Formula & Symmetry & Theory & Result & expt. \\
\hline
tetragonal YLaAs & No. 139 & r2SCAN+rVV10 & theoretical E_g 0.00 eV & - \\
tetragonal Al2CuIr2CrV2 & No. 115 & r2SCAN meta-GGA & V–Cr nearest-neighbor distance 2.54 Å; V–Ir nearest-neighbor distance 2.54 Å; Cu–Al nearest-neighbor distance 2.55 Å; Ir–Al nearest-neighbor distance 2.55 Å & - \\
orthorhombic TiRb2Br5 & No. 47 & r2SCAN+U+rVV10 shifted to the HSE06 gap & long-wavelength refractive index 1.79; high-frequency dielectric constant 3.22; n at 589 nm 1.86; long-wavelength birefringence 0.041; Δn(589 nm) 0.059; absorption threshold for vertical transitions at α = 1 μm⁻¹ 3.45 eV & - \\
orthorhombic Pt4PdCo3 & No. 65 & r2SCAN meta-GGA & elastic tensor component C44 142 GPa; elastic tensor component C55 119 GPa; elastic tensor component C66 114 GPa & - \\
triclinic C5H11CuN3O3 & No. 2 & r2SCAN+rVV10 & volume 8.3 Å3/atom & volume = 9.16 Å³/atom (298 K, diffraction) \\
tetragonal GaRh6Mn & No. 123 & r2SCAN meta-GGA & 3d-projected local density of states at the Fermi level per eV per manganese atom 0.40; 4d-projected local density of states at the Fermi level per eV per rhodium atom 0.85; 4s-projected local density of states at the Fermi level per eV per gallium atom 0.055; 4p-projected local density of states at the Fermi level per eV per gallium atom 0.11 & - \\
monoclinic HfK2Ge2O7 & No. 15 & r2SCAN meta-GGA & formation energy from the elements -2.45 eV/atom & - \\
Pt2AuZn5 & I4/mmm & r2SCAN meta-GGA & formation energy from the elements -0.36 eV/atom & - \\